Calculated properties

tetragonal rutile tin dioxide (-1.5% biaxial strain in the (001) plane) was studied in DFT (PBEsol), where its cell volume per atom equals 12.0 Å³ per atom. Experiment gives unstrained SnO2 (P42/mnm) a volume of 11.92 Å³/atom (diffraction).
Within r2SCAN meta-GGA, TiAgPt2 [No. 187] is found to have a cell volume per atom of 15.9 Å³ per atom.
Within DFT (PBEsol), merenskyite (palladium ditelluride) (+2.4% biaxial strain in the (0001) plane) is found to have a cell volume per atom of 24.4 Å³ per atom. When unstrained PdTe2 (P-3m1) is measured, the volume is 23.90 Å³/atom (113 K, diffraction).
Within MACE-MPA-0 (machine-learned potential), WHfSi [No. 107] is found to have a cell volume per atom of 16.5 Å³ per atom.
AuAg [No. 123] was studied in DFT (PBE), where its cell volume per atom equals 17.7 Å³ per atom.
GaAl2NP2 [No. 156] was studied in DFT (PBEsol), where its cell volume per atom equals 16.9 Å³ per atom.
Within PET-OMat-S (machine-learned potential), HfNbN [No. 129] is found to have a cell volume per atom of 14.2 Å³ per atom.
AgCuPt [No. 216] was studied in EAM (force field), where its cell volume per atom equals 15.9 Å³ per atom.
Within DFT (PBEsol), sinoite (disilicon dinitride oxide) (at 3 GPa) is found to have a cell volume per atom of 11.7 Å³ per atom. As measured, Si2N2O (Cmc21) at ambient pressure has a volume of 11.82 Å³/atom (diffraction).
beryllium telluride [No. 216] (+2% uniaxial strain along [111]) was studied in DFT (PBEsol), where its cell volume per atom equals 22.3 Å³ per atom.
W2NbCN2 [No. 156] was studied in r2SCAN meta-GGA, where its cell volume per atom equals 10.5 Å³ per atom.
Within DFT (PBE), Ta2VCN2 [No. 156] is found to have a cell volume per atom of 10.4 Å³ per atom.
hcp zinc [No. 194] (+4.5% biaxial strain in the (11-20) plane) was studied in DFT-LDA, where its cell volume per atom equals 14.8 Å³ per atom. When unstrained Zn (P63/mmc) is measured, the volume is 15.21 Å³/atom (diffraction).
TlBiS2 [R-3m] (at 2 GPa) was studied in DFT (PBEsol), where its cell volume per atom equals 25.1 Å³ per atom. In the lab, TlBiS2 (R-3m) at ambient pressure shows a volume of 26.59 Å³/atom (295 K, diffraction).
wurtzite AlN [P63mc] was studied in PET-OMAD-S (machine-learned potential), where its cell volume per atom equals 10.5 Å³ per atom. In experiments on it, the volume is 10.43 Å³/atom (diffraction).
Within DFT (PBEsol), SrRh2 [Fd-3m] is found to have a cell volume per atom of 18.4 Å³ per atom.
Within DFT-LDA, MgAgAs-type LuPtSb is found to have a cell volume per atom of 21.8 Å³ per atom.
Cs2HgO2 [No. 139] was studied in r2SCAN meta-GGA, where its cell volume per atom equals 28.6 Å³ per atom. Experimentally, it has a volume of 27.46 Å³/atom (diffraction).
aluminum antimonide [No. 216] was studied in revPBE+D3(BJ), where its cell volume per atom equals 28.4 Å³ per atom. Experimentally, it has a volume of 28.86 Å³/atom (diffraction).
Within r2SCAN meta-GGA, Ti2IrAl [No. 123] is found to have a cell volume per atom of 15.4 Å³ per atom.
Within DFT-LDA, calcium carbide-I [No. 139] is found to have a cell volume per atom of 14.8 Å³ per atom. Experimentally, CaC2 (P-1) has a volume of 16.32 Å³/atom (diffraction).
cubic zinc sulfide was studied in Stillinger-Weber (force field), where its cell volume per atom equals 19.7 Å³ per atom. Experiment gives it a volume of 20.51 Å³/atom (diffraction).
vacancy-ordered double perovskite Cs2PtBr6 [Fm-3m] was studied in PET-OMat-S (machine-learned potential), where its cell volume per atom equals 37.5 Å³ per atom.
Within DFT (PBEsol), VWSi [No. 216] is found to have a cell volume per atom of 16.7 Å³ per atom.